formula  space group  system  theory  remark  theoretical band gap [eV]  expt.
tetragonal VFr2OF5  #107  -  r²SCAN+rVV10  -  3.3  -
tetragonal Ag2KSbSe4  #121  (100) facet, 7.0 Å film  r²SCAN  doubtful: the cells may differ in a second way, such as a distortion that only some of them made, so their differences needn't come from the stated change  1.2  -
monoclinic Ga2V6CN  #12  -  SCAN  -  0.0  -
monoclinic Bi2Sc2Sb2Te9  #8  free-standing 2D crystal, 1 layer  vdW-DF-cx  -  0.9  -
CdGaSbSe  R3m  -  HSE  -  0.9  -
tetragonal Al2PtSrSi  #107  (100) facet, 6.3 Å film  HSE  -  0.0  -
monoclinic Al11Cu  #12  (100) facet, 14.5 Å film  GGA-PBEsol  -  0.0  -
Hf3Zr2S4Se6  Cm  sheet, 2 layers  sX-LDA  -  1.0  -
MnAuAg  I4mm  (110) surface, 7.1 Å film  HSE  -  0.0  -
tetragonal AlZr4  #87  (110) facet, 14.9 Å film  r²SCAN  -  0.0  -
tetragonal SnMg4Sb  #123  (101) facet, 7.8 Å film  GGA-PBEsol  -  0.0  -
Au5Y4La  -  (110)-cut slab, about 10 Å thick, with Cu for the outermost Au  HSE  -  0.0  -
Zr2Ti2C3  C2/m  -  WC  -  0.0  -
CePd2Si2  I4/mmm  (100) surface, 4.1 Å film  HISS  -  0.0  bulk CePd2Si2 (I4/mmm): band gap 0 eV (a metal, no gap)
tetragonal AuRhSr2N  #123  -  HISS+SOC  -  0.0  -
tetragonal Au8Ni  #139  (001) facet, 8.0 Å film  GGA-PBEsol  -  0.0  -
triclinic In2SiS3  #2  free-standing 2D crystal, 1 layer  HISS  -  3.2  -
Zr2NiCu  P21/m  (010) surface, 8.3 Å film  GGA-PBEsol  -  0.0  -
tetragonal PdCoLaSb2  #129  (110) facet, 9.0 Å film  HSE12s  -  0.0  -
SrSbO2Cl  P21/m  (010) surface, 6.2 Å film  HSE  -  4.5  -
orthorhombic Ga5NP4  #44  (100) facet, 5.6 Å film  HSE06@PBE  -  1.4  -
trigonal PtSrTeO6  #149  -  LDA  -  2.3  -
AgS2TaO7  Cmcm  -  HSE12  -  4.1  -
tetragonal CoNbSi  #129  (001) facet, 18.5 Å film  HSE  -  0.0  -